Simulation summary

Formula, Space group, Case, Functional, Remark, Result, lab value
GaN (gallium mononitride), No. 194, external pressure of 2 GPa, GW (G0W0 from PBE), -, calculated smallest direct gap 2.622 eV, GaN (P63mc) at ambient pressure: band gap = 3.44 eV (direct)
Sb2S3 (diantimony trisulfide), No. 12, (001)-plane biaxial strain: +1.5%, PBE+D3(BJ), doubtful, static permittivity 52.1, "unstrained Sb2S3 (stibnite, Pnma): static permittivity = 180 (along c, 298 K, at 1 kHz)"
Pb2TiMnO6, No. 225, -, PBEsol, not the ground state, energy of formation -1.95 eV/atom, -
Ba2TiSnO6, P4/mmm, -, SevenNet-l3i5 (machine-learned potential), -, energy of formation -2.64 eV/atom, -
AlAs, Pa-3, -, r2SCAN, -, volume 21.1 Å³/atom, AlAs (F-43m): volume = 22.67 Å³/atom (diffraction)
Pt3Fe3Co2, No. 115, -, PET-OMat-S (machine-learned potential), -, elastic constant C44 91.43 GPa; Poisson's ratio (Hill average) 0.278; longitudinal speed of sound in a polycrystal 4.127 km/s; transverse speed of sound in a polycrystal 2.289 km/s; elastic Debye temperature 321.2 K, -
Pb2GeGa5, P3m1, -, PET-MAD-S 1.6 (machine-learned potential), -, volume 24.9 Å³/atom, -
ordered Cd0.5Hg0.5Se0.5Te0.5, No. 160, -, PBE, -, lattice constant a 4.550 Å; lattice constant c 22.26 Å; density 6.486 g/cm³; mean distance to the nearest neighbour 2.748 Å; shortest distance from Se to its first shell of neighbours 2.711 Å; longest distance from Se to its first shell of neighbours 2.739 Å, -